DFT results

Within PET-OMAD-S (machine-learned potential), GeSc2Se2Te2 in I-4m2 is found to have a V/N of 25.6 Å3/atom.
A nanosheet of ReSSe (at the lattice parameters of VSSe) was studied in DFT (PBE), where its average nearest-neighbor distance ⟨d_NN⟩ equals 2.444 angstrom, its distance between the outermost atomic planes equals 3.387 angstrom and its mean bond length between the Re site and its 6 nearest neighbours equals 2.490 angstrom.
B3GaP4 in Cm, no. 8 was studied in PET-MAD-S 1.6 (machine-learned potential), where its arithmetic mean of the Voigt and Reuss shear moduli equals 111.5 GPa, its Young's modulus (Voigt–Reuss–Hill average) equals 263.8 GPa, its Poisson's ratio (Hill) equals 0.183, its Vickers hardness (empirical model) equals 16.83 GPa, its v_L (polycrystal) equals 9.100 km s⁻¹ and its S-wave velocity of the polycrystalline material equals 5.668 km s⁻¹.
Within DFT (PBEsol), wurtzite aluminum monophosphide in P63mc, no. 186 (P = 0.5 GPa) is found to have a lowest optical phonon frequency at Γ (imaginary shown as negative) of 96.82 cm-1 and an orientationally averaged electronic relative permittivity ε_r,∞ of 8.402. Experimentally, AlP (F-43m) at ambient pressure has an electronic permittivity of 7.54.
Within PET-OMAD-S (machine-learned potential), Al2N4ScY in P4/mmm, no. 123 is found to have a formation energy per atom of -1.34 eV atom⁻¹.
Within GW (G0W0@PBEsol), tetragonal perovskite lead(II) titanate is found to have a computed bandgap of 3.50 eV.
Within MACE-MPA-0 (machine-learned potential), Ge6Mn3Nb3Y in P6mm, no. 183 is found to have a formation energy per atom of -0.33 eV atom⁻¹.
Within MACE-MPA-0+D3(BJ) (machine-learned potential), Ba6BiNa2O12Ta in R-3, no. 148 (remark: without LO-TO splitting) is found to have a highest phonon wavenumber at q = 0 (without LO–TO splitting) of 656 cm-1.
Within DFT (PBEsol), Gd2N3Ti in Immm, no. 71 is found to have a longest Ti–X distance (X = first-shell neighbor) of 2.358 angstrom.
HfZr2TiO8 in Pmm2 (at 3 GPa) was studied in DFT (PBEsol), where its computed bandgap equals 1.78 eV.
delta-gallium monoselenide (-1.2% (0001) biaxial strain) was studied in PBE+D3(BJ) (remark: without LO-TO splitting), where its highest phonon wavenumber at q = 0 (without LO–TO splitting) equals 308 cm-1. In experiments on unstrained GaSe (P-6m2), the highest zone-centre phonon is 306 cm⁻¹ (Raman).
AlLu2Mg in Fm-3m, no. 225 was studied in MACE-MPA-0 (machine-learned potential), where its formation energy per atom equals -0.24 eV atom⁻¹.
Within DFT (PBEsol), HfSiO4 in Ima2 (at 3 GPa) (remark: doubtful) is found to have an orientationally averaged effective hole mass (harmonic average) of 2.181 m0.
Ga2LiNaSe4 in C2221, no. 20 (+1% uniaxial strain parallel to [010]) was studied in DFT (PBE), where its conduction-band effective mass equals 0.26 m0.
AlGaNP in P3m1, no. 156 (-0.8% (0001) biaxial strain) was studied in revPBE, where its computed bandgap equals 0.00 eV.
NiCu4 in R-3m was studied in DFT (LDA), where its electronic DOS in a window of about ±0.2 eV centered on the Fermi energy equals 0.472 states/eV per atom.